Calculated properties

Experimentally, ZnSnO3 (R-3) has a band gap of 3.7 eV (powder, optical absorption). We ran hybrid DFT (HSE06) on ilmenite-type ZnSnO₃ and found that its calculated lowest direct band-gap energy E_dir is 3.364 eV.
Experiment gives unstrained InSe (rhombohedral, R3m) a smallest direct gap of 1.35 eV. When monoclinic InSe (C2/m) (uniaxial [010] strain of +2.25%, laterally clamped) is calculated with PBE0@PBE, the calculated lowest direct band-gap energy E_dir is 2.088 eV.
When NiAs-type MgS (P6₃/mmc) is calculated with hybrid DFT (HSE06), the calculated lowest direct band-gap energy E_dir is 4.737 eV.
When As₂Te₂Se (R3m) is calculated with mBJ, the calculated lowest direct band-gap energy E_dir is 0.152 eV.
We ran HSE06@PBE on SrCaZr2O6 (I-42m) and found that its calculated lowest direct band-gap energy E_dir is 5.665 eV.
We ran HSE06@PBE on a two-dimensional crystal of BiSbSTe₂ (ε_biax = +3% in plane) and found that its calculated lowest direct band-gap energy E_dir is 1.406 eV.
We ran PBE0@PBE on LiAsO₂ (R3̄m) (keeping the LiSbO₂ lattice) and found that its calculated lowest direct band-gap energy E_dir is 3.292 eV.
When HfZrTi2O8 (P422) (-4.5% uniaxial strain along [110]) is calculated with DFT (PBEsol), the calculated lowest direct band-gap energy E_dir is 2.834 eV.
Experiment gives GaSe (R3m) a band gap of 2.1 eV (Photoluminescence). We ran GW (G₀W₀@PBE) on gamma-GaSe (R3m) and found that its calculated lowest direct band-gap energy E_dir is 1.741 eV.
When Ge₂SiN₄ (I4̄2d) (+2% biaxial strain parallel to (001), zero out-of-plane strain) is calculated with HSE06@PBE, the calculated lowest direct band-gap energy E_dir is 3.678 eV.
When LiZnP (F4̄3m) (uniaxially strained by +1% along [001]) is calculated with DFT (PBE), the calculated lowest direct band-gap energy E_dir is 1.467 eV.
Measurements on HfO2 (monoclinic, P21/c) find a smallest direct gap of 5.61 eV (powder, 300 K, diffuse reflectance). When HfO₂ (Pbca) is calculated with hybrid DFT (HSE06), the calculated lowest direct band-gap energy E_dir is 5.991 eV.
We ran HSE06@PBE on NaLiB₂F₈ (Amm2) (+1% biaxial strain parallel to (010), zero out-of-plane strain) and found that its calculated lowest direct band-gap energy E_dir is 10.60 eV.
When TiO2 (anatase, I41/amd) is measured, the smallest direct gap is 3.98 eV (experiment quoted from earlier work). We ran GFN1-xTB (tight binding) on TiO2(B) (C2/m) and found that its calculated lowest direct band-gap energy E_dir is 2.125 eV.
We ran HSE06@PBE on a two-dimensional crystal of ordered Sb₂Se₁.₅Te₁.₅ (ε_biax = +3% in plane) and found that its calculated lowest direct band-gap energy E_dir is 0.863 eV.
We ran hybrid DFT (HSE06) on PbTiO₄ (Cmmm) (+2.4% biaxial strain parallel to (001), zero out-of-plane strain) and found that its calculated lowest direct band-gap energy E_dir is 2.106 eV.
We ran WC on Na₂TaNbO₆ (Fm3̄m) and found that its calculated lowest direct band-gap energy E_dir is 1.807 eV.
When SnSi₅ (P3m1) (+2.4% biaxial strain parallel to (0001), zero out-of-plane strain) is calculated with hybrid DFT (HSE06), the calculated lowest direct band-gap energy E_dir is 0.880 eV.
When Sr₂SbNbO₆ (Pmm2) is calculated with HSE06@PBE, the calculated lowest direct band-gap energy E_dir is 2.327 eV.
When LiLaHfTiO₆ (F4̄3m) (2.5 GPa) is calculated with DFT (PBEsol), the calculated lowest direct band-gap energy E_dir is 2.314 eV.
We ran rSCAN on KBiHf₂O₆ (Amm2) (15 GPa) and found that its calculated lowest direct band-gap energy E_dir is 4.643 eV.
When LiInSn₂O₆ (R3) is calculated with PBE+U, the calculated lowest direct band-gap energy E_dir is 2.069 eV.
We ran GW (G₀W₀@PBE) on ordered Cs₀.₅Rb₀.₅H (P4/mmm) and found that its calculated lowest direct band-gap energy E_dir is 4.239 eV.
Experimentally, Mg2Si (Fm-3m) has a smallest direct gap of 2.27 eV (antifluorite, E0 transition at k = 0, tentative assignment, electroreflectance). We ran WC on antifluorite Mg₂Si (remark: doubtful: the gap is so narrow that the bands may be crossed or inverted) and found that its calculated lowest direct band-gap energy E_dir is 1.861 eV.
When HfSi₂O₆ (C222) is calculated with DFT (PBE), the calculated lowest direct band-gap energy E_dir is 5.159 eV.
We ran GW (G₀W₀@PBE) on MgHgTe2 (R3m) and found that its calculated lowest direct band-gap energy E_dir is 0.834 eV.
As measured, Cd0.5Zn0.5S0.5Se0.5 (wurtzite, P63mc) has a band gap of 2.43 eV (film, 300 K, optical transmission). We ran PBE0 on CdZnSSe (P3m1) and found that its calculated lowest direct band-gap energy E_dir is 2.394 eV.
When Ca₂SiN₂Cl₂ (C2/m) (2 GPa) is calculated with DFT (PBEsol), the calculated lowest direct band-gap energy E_dir is 3.188 eV.
Experimentally, unstrained BaTiO3 (P4mm) has a smallest direct gap of 3.05 eV (298 K, optical absorption). We ran DFT (PBEsol) on orthorhombic perovskite BaTiO₃ (+0.75% (010) biaxial strain) and found that its calculated lowest direct band-gap energy E_dir is 2.389 eV.
Measurements on Te (P3121) find a band gap of 0.34 eV (bulk). When t-Te is calculated with DFT (r2SCAN), the calculated lowest direct band-gap energy E_dir is 0.536 eV.
In experiments on In2O3 (cubic bixbyite, Ia-3), the band gap is 2.7 eV (single crystal, photoemission). When In2O3 (Pbca) is calculated with DFT (PBE), the calculated lowest direct band-gap energy E_dir is 0.905 eV.
We ran DFT (PBEsol) on a two-dimensional crystal of PbSnO₂ (uniaxial strain εxx = +1.5%, x ∥ shortest lattice vector) and found that its calculated lowest direct band-gap energy E_dir is 2.665 eV.